rhombohedral thallium tin triiodide (TlSnI3) (R-3) was studied in DFT-LDA (remark: without LO-TO splitting), where its top zone-centre optical mode equals 121 cm⁻¹.
In6AlP5As2 (R3m) was studied in r2SCAN meta-GGA (remark: without LO-TO splitting), where its top zone-centre optical mode equals 433 cm⁻¹.
cubic Fe3PdC (Pm-3m) was studied in MACE-MPA-0 (machine-learned potential) (remark: without LO-TO splitting), where its top zone-centre optical mode equals 568 cm⁻¹.
tetragonal Ba2Cu2CoO2S2 (I4/mmm) was studied in GGA-PBEsol (remark: without LO-TO splitting), where its top zone-centre optical mode equals 497 cm⁻¹.
BaO3 (Aea2) was studied in GGA-PBEsol (remark: without LO-TO splitting), where its top zone-centre optical mode equals 909 cm⁻¹.
orthorhombic FrAuSe (Cmcm) was studied in r2SCAN meta-GGA (remark: without LO-TO splitting), where its top zone-centre optical mode equals 240 cm⁻¹.
orthorhombic iron diboride (FeB2) (Pmmn) (in the unit cell of RuB2) was studied in HSE06 hybrid DFT (remark: without LO-TO splitting), where its top zone-centre optical mode equals 721 cm⁻¹.
Within r²SCAN+D3(BJ), triclinic PdGe2TeS4Se (P1) (remark: without LO-TO splitting) is found to have a top zone-centre optical mode of 337 cm⁻¹.
cubic Sc3ZnC (Pm-3m) was studied in HSE06 hybrid DFT (remark: without LO-TO splitting), where its top zone-centre optical mode equals 422 cm⁻¹.
tetragonal Tl4SbPBi2 (I-4) (in the unit cell of In4SbPBi2) was studied in MACE-MPA-0 (machine-learned potential) (remark: without LO-TO splitting), where its top zone-centre optical mode equals 256 cm⁻¹.
Within PET-OMat-S (machine-learned potential), tetragonal Sc4ZrRh (P4/mmm) (remark: without LO-TO splitting) is found to have a top zone-centre optical mode of 260 cm⁻¹.
Within GGA-PBEsol, In4PAs2Sb (P-4m2) (remark: without LO-TO splitting) is found to have a top zone-centre optical mode of 287 cm⁻¹.
ScPS (P4/nmm) was studied in DFT-LDA (remark: without LO-TO splitting), where its top zone-centre optical mode equals 334 cm⁻¹.
Within r2SCAN meta-GGA, orthorhombic CsMgAgS2 (Cmme) ((010) in-plane biaxial strain of -1.5%) (remark: without LO-TO splitting) is found to have a top zone-centre optical mode of 397 cm⁻¹.
Within DFT-LDA, fluorite-type PtAl2 (Fm-3m) (remark: without LO-TO splitting) is found to have a top zone-centre optical mode of 302 cm⁻¹.
Within BEEF-vdW, cubic Ba2HfZrO6 (Fm-3m) (remark: without LO-TO splitting) is found to have a top zone-centre optical mode of 777 cm⁻¹.
rhombohedral In2GaAlN4 (R3m) was studied in GGA-PBEsol (remark: without LO-TO splitting), where its top zone-centre optical mode equals 763 cm⁻¹.
orthorhombic SrAlGaSe4 (Ama2) was studied in GGA-PBEsol (remark: without LO-TO splitting), where its top zone-centre optical mode equals 386 cm⁻¹.
tetragonal Sr4SnTe5 (I4/mmm) (under uniaxial strain of +1.5% in the [001] direction, other dimensions fixed) was studied in GGA-PBEsol (remark: without LO-TO splitting), where its top zone-centre optical mode equals 132 cm⁻¹.
Within PET-MAD-S 1.6+D3(BJ) (machine-learned potential), trigonal InGa3Te2S2 (P3m1) (remark: without LO-TO splitting) is found to have a top zone-centre optical mode of 311 cm⁻¹.
tetragonal gallium nitride (GaN) (P4_2/mnm) was studied in PET-OMAD-S (machine-learned potential) (remark: without LO-TO splitting), where its top zone-centre optical mode equals 716 cm⁻¹. Experiment gives GaN (F-43m) a highest zone-centre phonon of 552 cm⁻¹.
cubic HfMnRuRh (F-43m) was studied in GGA-PBEsol (remark: without LO-TO splitting), where its top zone-centre optical mode equals 201 cm⁻¹.
Within PET-MAD-S 1.6 (machine-learned potential), rhombohedral CsLi2SbBr6 (R-3) (remark: without LO-TO splitting) is found to have a top zone-centre optical mode of 250 cm⁻¹.
orthorhombic TiGaSi (Cmcm) (uniaxial strain ε = +0.8% along [010]) was studied in GGA-PBEsol (remark: without LO-TO splitting), where its top zone-centre optical mode equals 400 cm⁻¹.
Within MACE-MPA-0 (machine-learned potential), monoclinic Al2In2PAsSb2 (Cm) (uniaxial strain ε = -0.5% along [100]) (remark: without LO-TO splitting) is found to have a top zone-centre optical mode of 337 cm⁻¹.
Within r²SCAN+D3(BJ)-ATM, monoclinic Y3Ga2InN6 (C2/m) (remark: without LO-TO splitting) is found to have a top zone-centre optical mode of 675 cm⁻¹.
Within r2SCAN meta-GGA, orthorhombic Sr3CaO4 (Cmmm) (remark: without LO-TO splitting) is found to have a top zone-centre optical mode of 464 cm⁻¹.
Fe2Ni3Ag (P4/mmm) was studied in GGA-PBEsol (remark: without LO-TO splitting), where its top zone-centre optical mode equals 291 cm⁻¹.
tetragonal Cd2GeSe4 (I-42m) ((001) in-plane biaxial strain of +0.8%) was studied in r2SCAN meta-GGA (remark: without LO-TO splitting), where its top zone-centre optical mode equals 281 cm⁻¹.
Within HSE06 hybrid DFT, cubic Cd4LaY (F-43m) (remark: without LO-TO splitting) is found to have a top zone-centre optical mode of 171 cm⁻¹.
trigonal ZrTi3N2S2 (P3m1) was studied in SevenNet-0 (machine-learned potential) (remark: without LO-TO splitting), where its top zone-centre optical mode equals 521 cm⁻¹.
rhombohedral Y2In2GaN5 (R-3m) was studied in HSE06 hybrid DFT (remark: without LO-TO splitting), where its top zone-centre optical mode equals 616 cm⁻¹.